[MACE-MPA-0 (machine-learned potential)] RuTa2N3 (P-62m) (remark: without LO-TO splitting): maximum zone-center phonon frequency (no LO-TO splitting) = 503 cm^-1
[DFT-PBE] CsCl-type RuSi (Pm-3m) (remark: without LO-TO splitting): maximum zone-center phonon frequency (no LO-TO splitting) = 222 cm^-1
[PET-OMAD-S (machine-learned potential)] CaAl2Si2-type Mg2BaAs2 (remark: without LO-TO splitting): maximum zone-center phonon frequency (no LO-TO splitting) = 257 cm^-1
[DFT-PBEsol] half-Heusler SnNiHf (F-43m), +3.6% biaxial strain in the (001) plane (remark: without LO-TO splitting): maximum zone-center phonon frequency (no LO-TO splitting) = 209 cm^-1
[DFT-r2SCAN] antifluorite SnMg2 (Fm-3m), -1.5% biaxial strain in the (001) plane (remark: without LO-TO splitting): maximum zone-center phonon frequency (no LO-TO splitting) = 237 cm^-1 [experimental value: unstrained SnMg2 (antifluorite, Fm-3m): highest zone-centre phonon 221 cm⁻¹ (ceramic, 300 K, Raman spectroscopy)]
[PET-OMAD-S (machine-learned potential)] L12 Pt3Sc (Pm-3m) (remark: without LO-TO splitting): maximum zone-center phonon frequency (no LO-TO splitting) = 228 cm^-1
[PET-OMat-S+D3(BJ) (machine-learned potential)] ScInCu2O4 (R-3m) (remark: without LO-TO splitting): maximum zone-center phonon frequency (no LO-TO splitting) = 725 cm^-1
[DFT-r2SCAN] D022 Al3Ti, +1.6% uniaxial strain along [001] (remark: without LO-TO splitting): maximum zone-center phonon frequency (no LO-TO splitting) = 363 cm^-1
[EDIP (force field)] 2H-SiC, -1.5% biaxial strain in the (10-10) plane (remark: without LO-TO splitting): maximum zone-center phonon frequency (no LO-TO splitting) = 1105 cm^-1 [experimental value: unstrained SiC (3-layer polytype, F-43m): highest zone-centre phonon 795 cm⁻¹ (Raman)]
[PET-OMAD-S (machine-learned potential)] α-Ti (P63/mmc), at 15 GPa (remark: without LO-TO splitting): maximum zone-center phonon frequency (no LO-TO splitting) = 292 cm^-1
[DFT-PBEsol] TiN (remark: without LO-TO splitting): maximum zone-center phonon frequency (no LO-TO splitting) = 536 cm^-1
[PET-OMat-S+D3(BJ) (machine-learned potential)] B3 ZnO, -1.2% biaxial strain in the (001) plane (remark: without LO-TO splitting): maximum zone-center phonon frequency (no LO-TO splitting) = 392 cm^-1 [experimental value: unstrained ZnO (P63mc): highest zone-centre phonon 551.7 cm⁻¹ (single crystal, 10 K, inelastic neutron scattering)]
[PET-OMAD-S (machine-learned potential)] B11 AgZr (remark: without LO-TO splitting): maximum zone-center phonon frequency (no LO-TO splitting) = 212 cm^-1
[DFT-PBEsol] MgHgSeTe (Pmm2) (remark: without LO-TO splitting): maximum zone-center phonon frequency (no LO-TO splitting) = 272 cm^-1
[DFT-PBEsol] O3-ScNaO2, +2% biaxial strain in the (0001) plane (remark: without LO-TO splitting): maximum zone-center phonon frequency (no LO-TO splitting) = 511 cm^-1
[DFT-PBEsol] Ni3O (P6322) (remark: without LO-TO splitting): maximum zone-center phonon frequency (no LO-TO splitting) = 427 cm^-1